Computed values

1. cobalt pernitride (CoN2) in P-3m1, trigonal: vdW-DF-cx min. optical phonon freq. at Γ (imag. as negative) -242.0 1/cm
2. ordered Al0.25In0.75As in P-43m, cubic: DFT (PBE) (remark: doubtful: the gap is so narrow that the bands may be crossed or inverted) computed min. direct gap 0.060 eV
3. Ru2CaSrO6 in Amm2, orthorhombic, uniaxial strain ∥ [001]: +0.8%: DFT (PBEsol) a-axis length 7.288 Å, lattice parameter b 3.177 Å, c lattice constant 9.893 Å, ρ_calc 6.175 g/cm^3, mean distance to the closest neighbouring atom 2.069 Å, minimum first-shell distance around O 1.933 Å
4. HAlO2 in Cmc21: PBE+D3(BJ) mean atomic volume 8 Å3/atom; vs experimental value: volume = 8.16 Å³/atom (diffraction)
5. Ni3TeO6 in R3, -1% biaxial strain in the (0001) plane: DFT (r2SCAN) computed VBM–CBM gap 1.7 eV; vs experimental value: unstrained Ni3TeO6 (R3): band gap = 2.6 eV (single crystal, optical transmittance)
6. NbCrN2 in R-3m, rhombohedral: DFT (r2SCAN) (remark: doubtful: it relaxed to a cell whose proportions differ from the given one's by over 8%) electronic DOS in a window of about ±0.2 eV centered on the Fermi energy 0.496 states/eV per atom, average vF 4.301 10⁵ m/s, electron spin polarization in an energy window around EF 35.68 %, maximum local spin moment 2.717 μ_B
7. InAgCu2 in F-43m, cubic: DFT-LDA computed VBM–CBM gap 0.0 eV
8. KLaHf2O6 in C2/m: HSE06@PBE computed min. direct gap 5.284 eV
9. VTi2CN2 in C2/m, monoclinic, (100) in-plane biaxial strain of -1.5%: DFT (PBEsol) longest Ti bond length in the first coordination shell 2.103 Å, strain along the (100) plane normal 1.001 %
10. Sn4Si4C5Ge3 in Pm: r2SCAN+rVV10 electronic DOS in a window of about ±0.4 eV centered on the Fermi energy 0.119 states/eV per atom
11. ZnGe2SnO5 in P3m1, trigonal: r2SCAN+rVV10 min. optical phonon freq. at Γ (imag. as negative) 16.23 1/cm
12. aluminium tantalate (AlTaO4) in C2/c, monoclinic: DFT (PBEsol) ΔHf -3.0 eV atom⁻¹